First-principles data

Al1 Ca1 Si1 in I4$_1$md, $\mathrm{Sb_{Si}}$ center, 1 of 10 replaced | r2SCAN | unit cell dimension a 4.263 Å | lattice parameter c 14.78 Å | mean dopant-site bond length (CN = 3) 2.645 Å | per-atom volume change ΔV/V$_0$ 1.753 %
AlB2-type scandium diboride, $\mathrm{Sb_{Sc}}$ center, 1 of 8 replaced | r2SCAN | unit cell dimension a 3.129 Å | lattice parameter c 3.602 Å | mean dopant-site bond length (CN = 12) 2.622 Å | per-atom volume change ΔV/V$_0$ 1.288 %
MgCd5S6 in R3, Cu substituting for Cd (site 3 of 3), 1 in 20 | HSE06 | unit cell dimension a 7.161 Å | lattice parameter c 20.03 Å | mean dopant-site bond length (CN = 4) 2.358 Å | per-atom volume change ΔV/V$_0$ -1.196 %
YAg4Al8 in C2/m | r2SCAN | unit cell dimension a 10.60 Å | cell length b 9.088 Å | lattice parameter c 5.454 Å
gamma2-Mn5Al8 in R3m, In substituting for Al (next to 8 Al and 3 Mn), 1 in 16 | r2SCAN | unit cell dimension a 12.90 Å | lattice parameter c 7.921 Å | mean dopant-site bond length (CN = 11) 2.840 Å | per-atom volume change ΔV/V$_0$ 2.538 %
La4 S1 Se1 Te2 in P2/m, $\mathrm{P_{Se}}$ center, 1 of 4 replaced | r2SCAN | unit cell dimension a 7.581 Å | cell length b 4.376 Å | lattice parameter c 7.774 Å | mean dopant-site bond length (CN = 6) 2.944 Å | per-atom volume change ΔV/V$_0$ -0.191 %
Ca4 Ir1 O6 in R$\bar{3}$c, $\mathrm{Y_{Ca}}$ center (8-fold site), 1 of 16 replaced | r2SCAN | unit cell dimension a 9.328 Å | lattice parameter c 11.14 Å | mean dopant-site bond length (CN = 8) 2.446 Å | per-atom volume change ΔV/V$_0$ -0.198 %
Al7 As4 Ga1 Sb4 in R3m | PBEsol | unit cell dimension a 4.179 Å | lattice parameter c 82.05 Å
Se2 Sn1 Ta1 in P6$_3$/mmc | r2SCAN | unit cell dimension a 3.436 Å | lattice parameter c 18.47 Å | mass density 8.048 g/cm3 | average distance from each atom to its closest neighbor 2.680 Å | shortest interatomic distance 2.587 Å [experiment: a = 3.42, c = 18.38 Å (powder X-ray diffraction)]
KBr2 in C2/m | PBEsol | unit cell dimension a 8.776 Å | cell length b 4.902 Å | lattice parameter c 11.97 Å | mass density 2.716 g/cm3 | average distance from each atom to its closest neighbor 2.900 Å | conventional unit-cell parameter β 109.2 deg
SrBi2O4 in C2/m, S substituting for O (site 2 of 4), 6.25% S | rVV10 | unit cell dimension a 20.81 Å | cell length b 4.376 Å | lattice parameter c 6.332 Å | average distance from the dopant site to its nearest neighbor 2.506 Å | per-atom volume change ΔV/V$_0$ 7.657 %
La3 Mo1 O6 in R$\bar{3}$ | HSE06 (remark: not the ground state) | unit cell dimension a 10.06 Å | lattice parameter c 11.12 Å
Sb3 Sc2 Y3 in P6$_3$/mcm, $\mathrm{La_{Y}}$ center, doped with 5.56% lanthanum | r2SCAN | unit cell dimension a 8.798 Å | lattice parameter c 6.145 Å | mean dopant-site bond length (CN = 15) 3.590 Å | per-atom volume change ΔV/V$_0$ 0.750 %
C3 Ge1 Si4 in Pmc2$_1$ | r2SCAN | unit cell dimension a 6.611 Å | cell length b 5.640 Å | lattice parameter c 5.354 Å
NiAs-type IrSn, $\mathrm{Ca_{Sn}}$ center, doped with 4.17% calcium | r2SCAN | unit cell dimension a 3.997 Å | lattice parameter c 5.644 Å | mean dopant-site bond length (CN = 6) 2.850 Å | per-atom volume change ΔV/V$_0$ 0.605 %
Al3 Au7 in P6$_3$mc, $\mathrm{Cd_{Al}}$ center, 1 of 12 replaced | r2SCAN | unit cell dimension a 8.289 Å | lattice parameter c 5.905 Å | mean dopant-site bond length (CN = 8) 2.834 Å | per-atom volume change ΔV/V$_0$ 0.611 %
Ni4 P4 Ta5 in P$\bar{1}$, $\mathrm{Co_{Ni}}$ center, 1 of 8 replaced | r2SCAN | unit cell dimension a 3.500 Å | cell length b 7.197 Å | lattice parameter c 7.218 Å | mean dopant-site bond length (CN = 3) 2.178 Å | per-atom volume change ΔV/V$_0$ -0.111 %
Ag2 Al1 in P4/nmm | r2SCAN | unit cell dimension a 2.857 Å | lattice parameter c 12.33 Å | mass density 8.005 g/cm3 | average distance from each atom to its closest neighbor 2.831 Å | shortest interatomic distance 2.818 Å [experiment: Ag2 Al1 (Mg type (hP2), P63/mmc): density 8.12 g/cm³]
C8 Si7 Sn1 in Fmm2, $\mathrm{P_{C}}$ center (site 2 of 4), doped with 6.25% phosphorus | r2SCAN | unit cell dimension a 6.364 Å | cell length b 12.71 Å | lattice parameter c 8.959 Å | mean dopant-site bond length (CN = 4) 2.187 Å | per-atom volume change ΔV/V$_0$ 3.606 %
B2 Nb3 in P4/mbm, $\mathrm{Ga_{Nb}}$ center (12-fold site), 1 of 18 replaced | r2SCAN | unit cell dimension a 6.186 Å | lattice parameter c 3.290 Å | mean dopant-site bond length (CN = 12) 2.734 Å | per-atom volume change ΔV/V$_0$ -0.799 %
Ni2 Ti13 in P$\bar{1}$ | r2SCAN | unit cell dimension a 5.367 Å | cell length b 7.059 Å | lattice parameter c 7.113 Å
Cu1 Nb4 Si1 in P4/mcc, $\mathrm{Pd_{Cu}}$ center, 1 of 8 replaced | r2SCAN | unit cell dimension a 6.234 Å | lattice parameter c 5.015 Å | mean dopant-site bond length (CN = 10) 2.668 Å | per-atom volume change ΔV/V$_0$ 0.527 %
salt of tartar (K$_2$CO$_3$) in P2$_1$/c | r2SCAN | unit cell dimension a 5.633 Å | cell length b 9.781 Å | lattice parameter c 6.849 Å [experiment: a = 5.64, b = 9.8, c = 6.88 Å (photographic X-ray diffraction, on the paper's own axes)]
Co5 Fe7 Ni2 in P4/mmm, $\mathrm{Al_{Co}}$ center (site 2 of 3), doped with 20% aluminum | r2SCAN (remark: doubtful) | unit cell dimension a 2.804 Å | lattice parameter c 20.70 Å
Ta2O5 in Pmmn, V substituting for Ta, 12.5% V | HSE06 | unit cell dimension a 3.807 Å | cell length b 12.82 Å | lattice parameter c 3.883 Å | mean dopant-site bond length (CN = 6) 1.910 Å | per-atom volume change ΔV/V$_0$ -1.665 %
Mo3 S8 Zr1 in P$\bar{6}$m2, $\mathrm{W_{Mo}}$ center (site 2 of 2), 1 of 9 replaced | r²SCAN+D3(BJ) | unit cell dimension a 3.263 Å | lattice parameter c 24.62 Å | mean dopant-site bond length (CN = 6) 2.417 Å | per-atom volume change ΔV/V$_0$ 0.006 %
Co4 Fe1 Ni8 in C2/m | r2SCAN | unit cell dimension a 7.854 Å | cell length b 3.466 Å | lattice parameter c 10.21 Å | mass density 9.123 g/cm3 | average distance from each atom to its closest neighbor 2.450 Å | conventional unit-cell parameter β 94.62 deg
Hf6 Ir1 Sb2 in P31m | r2SCAN | unit cell dimension a 7.784 Å | lattice parameter c 3.614 Å
Au1 S4 V2 in Imm2 | r2SCAN | unit cell dimension a 3.204 Å | cell length b 14.91 Å | lattice parameter c 5.564 Å
Ba1 Ge4 Pd6 in P$\bar{6}$m2, $\mathrm{In_{Ge}}$ center (9-fold site), 1 of 12 replaced | r2SCAN | unit cell dimension a 7.308 Å | lattice parameter c 4.177 Å | mean dopant-site bond length (CN = 9) 2.730 Å | per-atom volume change ΔV/V$_0$ 1.442 %
Cu2 Hf2 Pd1 Sc1 Zn3 in Amm2 | PBEsol (remark: doubtful) | unit cell dimension a 3.318 Å | cell length b 12.19 Å | lattice parameter c 7.053 Å | average distance d$_{avg}$ from Hf to the 13 nearest atoms 2.915 Å
Fe1 Si1 Y1 in P4/nmm, $\mathrm{Zr_{Y}}$ center, 1 of 8 replaced | r2SCAN | unit cell dimension a 4.016 Å | lattice parameter c 6.437 Å | mean dopant-site bond length (CN = 10) 2.873 Å | per-atom volume change ΔV/V$_0$ -1.399 %